- α-PtO2 (#164), nanosheet, N = 4 layers: DFT-LDA ionization potential 7.19 eV
- Sn2GeSi (Pmm2), As substituting for Sn (next to 2 Ge and 2 Sn), under +0.5% of biaxial strain in the (001) plane ({001} on the underlying tetragonal axes), 25% As: DFT-LDA lattice constant a 4.213 Å, lattice constant b 4.266 Å, lattice constant c 5.815 Å, mean distance from the doped site to its 4 nearest neighbours 2.584 Å, change in volume per atom -3.091 %
- TiCo3Al2 (#51): MACE-MPA-0 (machine-learned potential) bulk modulus 184 GPa
- MoPt2-type VNi2 (001) surface, slab thickness = 11.3 Å: WC theoretical band gap 0.00 eV
- ZnAl2P2I2 (#42), nanosheet, N = 2 layers: DFT-LDA (remark: doubtful) ionization potential 5.09 eV
- In2Al2PAs3 (Cm), (010) surface, 6.1 Å film: DFT-LDA ionization potential 5.42 eV
- MoSSe, Cl substituting for Se in a sheet, 12.5% Cl: r2SCAN meta-GGA electron affinity 4.27 eV
- B1 InP, neutral V_In center, In-rich environment, 32 atoms per supercell: PET-OMAD-S (machine-learned potential) formation energy 2.18 eV
- CuPt-ordered InAlP2 (#160): PET-OMat-S (machine-learned potential) volume 23.5 Å³/atom
- orthorhombic BaCl2 (001) surface (#62), slab thickness = 9.4 Å: r2SCAN meta-GGA (remark: doubtful: it includes the strain energy of another functional's geometry) surface energy 0.31 J/m2
- Pt6GeGaSi (#174): PET-MAD-S 1.6 (machine-learned potential) shear modulus (Hill average) 31.90 GPa, Young's modulus (Hill average) 90.47 GPa, elastic constant C11 234.9 GPa, elastic constant C12 198.2 GPa, elastic constant C13 156.0 GPa, elastic constant C33 197.4 GPa
- KSbSe2 (001) surface (#13), slab thickness = 18.8 Å: DFT-LDA electron affinity 4.13 eV
- BaHfSbBi (#160): DFT (PBE) volume 33.4 Å³/atom
- GeSiO4 (#65), neutral F_i center, 24-atom simulation cell: PBE0 theoretical gap between filled and empty levels 4.377 eV, net spin moment of the cell 1 μB, largest spin moment on one atom 0.624 μB
- Si3CGe2 (100) surface (#119), slab thickness = 7.2 Å: DFT-LDA work function 4.77 eV
- Cd2ZnSTe2 (#156), vanadium substitutional on zinc, 1 of 4 replaced: DFT (PBEsol) lattice constant a 4.338 Å, lattice constant c 10.60 Å, mean distance from the doped site to its 4 nearest neighbours 2.640 Å, change in volume per atom 0.616 %
- CaPd2Ge2 (I4/mmm), Hf substituting for Ca, 1 in 5: WC density of states within about 0.4 eV of the Fermi level 0.520 states/eV per atom
- Ta3S4 (#12): MACE-MPA-0 (machine-learned potential) volume 17.4 Å³/atom
- ZnP2 (#98): HSE03 theoretical band gap 1.55 eV [experimental value: ZnP2 (P41212): band gap 2.18 eV (single crystal, 293 K)]
- Hf2TaC3 (001) surface (#139), slab thickness = 20.4 Å: DFT (PBE) work function 3.59 eV
- CoCuSbAs (P3m1), (11-20) surface, 3.8 Å film: DFT (PBEsol) density of states within about 0.2 eV of the Fermi level 0.646 states/eV per atom
- W3Re (010) surface (#71), slab thickness = 4.4 Å: DFT-LDA work function 4.88 eV
- β-H2NiO2, nanosheet, 1-layer slab: rev-vdW-DF2 cleavage energy 0.54 J/m2
- InGaSe2 (#156), nanosheet, N = 4 layers: optB86b-vdW (remark: doubtful) electron affinity 5.18 eV
- CsAg2Cl2I (#11): DFT (PBEsol) shear modulus (Hill average) 3.96 GPa, Young's modulus (Hill average) 10.60 GPa, Poisson's ratio (Hill average) 0.338, longitudinal speed of sound in a polycrystal 1.840 km/s, transverse speed of sound in a polycrystal 0.911 km/s, elastic Debye temperature 96.19 K
- WMo3C4 (100) surface (#44), slab thickness = 5.8 Å: DFT (PBEsol) work function 4.42 eV
- NiCuZn2 (Pmmm): vdW-DF-C09 density of states within about 0.2 eV of the Fermi level 0.391 states/eV per atom, mean Fermi velocity 6.738 10⁵ m/s
- tetragonal HfO2: r2SCAN meta-GGA volume 10.9 Å³/atom [experimental value: HfO2 (P21/c): volume 11.53 Å³/atom (diffraction)]
- InGa5P6 (P3m1), Al substituting for Ga (site 3 of 5), 1 in 15: r2SCAN meta-GGA substitution energy -0.48 eV
- PdSi (#129): DFT (PBE) formation energy -0.48 eV/atom [experimental value: PdSi (Pnma): formation enthalpy -0.3 eV/atom]
- CuRu3 (#221): PET-OMat-S (machine-learned potential) transverse speed of sound in a polycrystal 2.841 km/s, elastic Debye temperature 398.6 K
- YCl3 (C2/m), sheet, 2 layers: rVV10 electron affinity 3.59 eV